Zn2SSe (P3m1), +1.6% (0001) biaxial strain
functional: Stillinger-Weber (force field)
remark: without LO-TO splitting
highest zone-center phonon: 437 cm⁻¹

AgIr3 (P4/mmm)
functional: PET-OMAD-S (machine-learned potential)
remark: without LO-TO splitting
highest zone-center phonon: 214 cm⁻¹

anti-La2O3-type Mg3Sb2
functional: DFT-PBEsol
remark: without LO-TO splitting
highest zone-center phonon: 246 cm⁻¹

NiHfSi (F-43m)
functional: SCAN
remark: without LO-TO splitting
highest zone-center phonon: 311 cm⁻¹

Al2AsP (R-3m)
functional: DFT-PBE
remark: without LO-TO splitting
highest zone-center phonon: 323 cm⁻¹

NiIrRu2 (P3m1)
functional: MACE-MPA-0 (machine-learned potential)
remark: without LO-TO splitting
highest zone-center phonon: 225 cm⁻¹

cubic perovskite rubidium zinc fluoride
functional: DFT-PBEsol
remark: without LO-TO splitting
highest zone-center phonon: 375 cm⁻¹

discandium carbide (Sc2C) (P-3m1), with the lattice vectors of Ta2C
functional: DFT-PBEsol
remark: without LO-TO splitting
highest zone-center phonon: 555 cm⁻¹

AlCu2Co (P4/mmm)
functional: PET-OMAD-S (machine-learned potential)
remark: without LO-TO splitting
highest zone-center phonon: 327 cm⁻¹

cubic BaF2 (Fm-3m)
functional: PET-OMAD-S (machine-learned potential)
remark: without LO-TO splitting
highest zone-center phonon: 236 cm⁻¹
experiment: highest zone-centre phonon 240.9 cm⁻¹ (fluorite, single crystal, 300 K, Raman spectroscopy)

AgCuTi2 (P4/mmm)
functional: PET-OMAD-S (machine-learned potential)
remark: without LO-TO splitting
highest zone-center phonon: 238 cm⁻¹

AlAgPtRu (F-43m)
functional: DFT (r2SCAN)
remark: without LO-TO splitting
highest zone-center phonon: 251 cm⁻¹

calcium molybdate (CaMoO4) (I41/amd)
functional: DFT-PBEsol
remark: without LO-TO splitting
highest zone-center phonon: 926 cm⁻¹
experiment: CaMoO4 (I41/a): highest zone-centre phonon 877 cm⁻¹ (Raman spectroscopy)

Al2NP (P-4m2)
functional: DFT (LDA)
remark: without LO-TO splitting
highest zone-center phonon: 546 cm⁻¹

wurtzite zinc sulfide
functional: PET-OMAD-S (machine-learned potential)
remark: without LO-TO splitting
highest zone-center phonon: 337 cm⁻¹
experiment: ZnS (F-43m): highest zone-centre phonon 276.9 cm⁻¹ (inelastic neutron scattering at room temperature)

Cd2MgS3 (I-4m2)
functional: DFT-PBEsol
remark: without LO-TO splitting
highest zone-center phonon: 347 cm⁻¹

Zn2CdS3 (I-4m2)
functional: DFT-PBEsol
remark: without LO-TO splitting
highest zone-center phonon: 317 cm⁻¹

BaScGeH (P-6m2)
functional: DFT-PBEsol
remark: without LO-TO splitting
highest zone-center phonon: 738 cm⁻¹

L21 AlPd2Hf, at 4 GPa
functional: DFT (LDA)
remark: without LO-TO splitting
highest zone-center phonon: 255 cm⁻¹

W3Ni (Pm-3m)
functional: PET-OMAD-S (machine-learned potential)
remark: without LO-TO splitting
highest zone-center phonon: 208 cm⁻¹

CaAgTeF (P4/nmm)
functional: DFT (LDA)
remark: without LO-TO splitting
highest zone-center phonon: 282 cm⁻¹

Zn3CdO4 (P-43m)
functional: SevenNet-l3i5 (machine-learned potential)
remark: without LO-TO splitting
highest zone-center phonon: 495 cm⁻¹

CuAl2 (Cmcm)
functional: DFT-PBEsol
remark: without LO-TO splitting
highest zone-center phonon: 350 cm⁻¹

Al2NiRh (P4/mmm)
functional: DFT-PBEsol
remark: without LO-TO splitting
highest zone-center phonon: 402 cm⁻¹